Simulation summary

Calculations on GeBi₂Te₄ (#160) with DFT (LDA) yield an elastic tensor component C33 of 49.29 GPa, an elastic tensor component C44 of 11.83 GPa and a polycrystalline Poisson's ratio ν (Hill average) of 0.295.
Calculations on Ag2CuTaTe4 (P-42m) with DFT-PBEsol yield a CBM effective mass of 0.95 m0.
Calculations on SrCa₂NAs (#123) with DFT (LDA) yield an E_f of -1.18 eV/atom.
With DFT (r2SCAN), we obtain for RhPt3Zn4 (P4/mmm) a cell parameter a of 4.276 Å, a lattice parameter c of 6.062 Å, a calculated density of 14.23 g/cm^3, a mean nearest-neighbour (NN) spacing of 2.613 Å, a shortest Zn–neighbor distance in the first coordination shell of 2.605 Å and a d_max from Zn to its first coordination shell of 3.085 Å.
Calculations on SrTa₂S₅O (#8) with hybrid DFT (HSE06) yield a calculated electronic band gap of 2.11 eV.
Calculations on Nb₄CN₃ (#42) with DFT-PBEsol yield an E_f of -1.08 eV/atom.
Calculations on SnNb₂O₆ (tin niobate) (#15) ((001)-plane biaxial strain: -3%) with DD-PBE0 yield a calculated electronic band gap of 2.58 eV. Experiment gives unstrained SnNb2O6 (C2/c) an optical gap of 2.33 eV (roughly, with about 2.45 eV in most powders from a flux, at an unstated temperature, by diffuse reflectance).
With PET-OMat-S (machine-learned potential), we obtain for Al3P2Sb (I-4m2) (-2% biaxial strain in the (001) plane) an E_strained − E_unstrained of 6.122 meV per atom and an avg. in-plane stress (+ = tension) of -2.130 GPa.
With PBEsol+SOC, we obtain for perovskite gadolinium scandate (under uniaxial strain of -3% in the [001] direction) a magnetization M of 1.39 μ_B/atom.
Calculations on ordered ZnS₀.₅Te₀.₅ (#156) ((112̄0)-plane biaxial strain: -1.2%) with HISS yield a calculated lowest direct band-gap energy E_dir of 1.558 eV, an E_strained − E_unstrained of 2.559 meV per atom and an avg. in-plane stress (+ = tension) of -1.437 GPa.
Calculations on GaAl₂N₃ (#44) ((001)-plane biaxial strain: -1%) with DD-r²SCANH yield a calculated electronic band gap of 5.22 eV. As measured, GaAl2N3 (alloy, P63mc) has a band gap of 4.87 eV (film, optical transmittance and reflectance).
With rigid-ion Morse (force field), we obtain for BaMgO2 (P4/nmm) (remark: doubtful: the cell is unstable against strain in DFT) an elastic tensor component C11 of 119.3 GPa, an elastic tensor component C12 of 133.8 GPa, an elastic tensor component C13 of 30.09 GPa, an elastic tensor component C33 of 163.4 GPa and an elastic tensor component C44 of 25.26 GPa.
With DFT-PBEsol, we obtain for ordered Ta₁.₅Nb₀.₅Cr (#123) (at the lattice parameters of Ta₃NbMo₂) (remark: without LO-TO splitting) a highest-frequency Γ mode without LO–TO splitting of 238 1/cm.
With DFT-PBEsol, we obtain for Mg5S3SeTe (Imm2) (+6.75% shear strain between [100] and [010]) (remark: without LO-TO splitting) a highest-frequency Γ mode without LO–TO splitting of 370 1/cm.
With PET-OMat-S (machine-learned potential), we obtain for Tl₂CdSnTe₄ (#121) (remark: without LO-TO splitting) a highest-frequency Γ mode without LO–TO splitting of 171 1/cm.
Calculations on MgZr₃ (#69) with DFT (r2SCAN) yield an electronic density of states near the Fermi level (within about 0.4 eV) of 0.947 states/eV per atom.
With MS-B86bl, we obtain for CaCo2As2 (P-3m1) an electronic density of states near the Fermi level (within about 0.2 eV) of 0.799 states/eV per atom.
With DFT-PBEsol, we obtain for BaGaSiF (#129) a min. optical phonon freq. at Γ (imag. as negative) of 62.12 1/cm.
Calculations on Rh2CuAl3 (P4/mmm) with DFT (LDA) yield a V/N of 12.8 Å3/atom.
Calculations on Sr₂ZnSe₂F₂ (#115) with SevenNet-l3i5 (machine-learned potential) yield an elastic tensor component C44 of 27.59 GPa, a polycrystalline Poisson's ratio ν (Hill average) of 0.287, a longitudinal wave speed cL in a polycrystal of 4.256 km/s, a transverse acoustic velocity vT in polycrystalline form of 2.326 km/s and a θD from elastic constants of 278.2 K.
With DFT (LDA), we obtain for MgBeSi₂P₄ (#82) an E_f of -0.36 eV/atom.
Calculations on MgHfNi₄ (#216) with MACE-MPA-0 (machine-learned potential) (remark: without LO-TO splitting) yield a highest-frequency Γ mode without LO–TO splitting of 312 1/cm.
With DFT (r2SCAN), we obtain for Cu₂MgGeS₂Te₂ (#42) a calculated density of 4.819 g/cm^3, a mean nearest-neighbour (NN) spacing of 2.401 Å, a cell parameter a of 8.187 Å, a b-axis length of 8.197 Å, a lattice parameter c of 11.16 Å and a mean distance between the magnesium site and the 4 closest atoms of 2.642 Å.
Calculations on MgTiF₆ (magnesium hexafluorotitanate) (#225) with DFT-PBEsol yield a modulus of rigidity (Hill average) of 41.07 GPa, a Hill Young's modulus EH of 105.4 GPa, an elastic tensor component C11 of 198.0 GPa, an elastic tensor component C12 of 22.14 GPa and an elastic tensor component C44 of 23.29 GPa.
With rVV10, we obtain for BiAsTe₂S (#10) (at the lattice parameters of BiSbTe₂S) (remark: doubtful: the gap is so narrow that the bands may be crossed or inverted) a calculated lowest direct band-gap energy E_dir of 0.059 eV.
With CHGNet 0.3.0 (machine-learned potential), we obtain for TaSi (#63) a min. optical phonon freq. at Γ (imag. as negative) of 70.65 1/cm.
Calculations on Sc₆Zn₂HgAl₃ (#65) with DFT (r2SCAN) yield an avg. distance from Hg to its 8 NNs of 2.942 Å.
With PBEsol+D3(BJ), we obtain for BaAg₂As₂ (#139) an E_f of -0.51 eV/atom.
With hybrid DFT (HSE06), we obtain for Mg₃CaO₄ (#47) a calculated lowest direct band-gap energy E_dir of 5.728 eV.
Calculations on Cd3Te2Se (Cm) with bond-order (force field) yield a V/N of 31.7 Å3/atom.
Calculations on LuTaO₄ (lutetium tantalate) (#36) with MACE-MPA-0+D3(BJ) (machine-learned potential) yield a min. optical phonon freq. at Γ (imag. as negative) of 73.13 1/cm.
Calculations on KLiZnSe₂ (#119) with SOGGA yield an elastic tensor component C13 of 14.36 GPa, an elastic tensor component C33 of 47.24 GPa, an elastic tensor component C44 of 10.23 GPa, a polycrystalline Poisson's ratio ν (Hill average) of 0.266, a longitudinal wave speed cL in a polycrystal of 3.575 km/s and a transverse acoustic velocity vT in polycrystalline form of 2.018 km/s.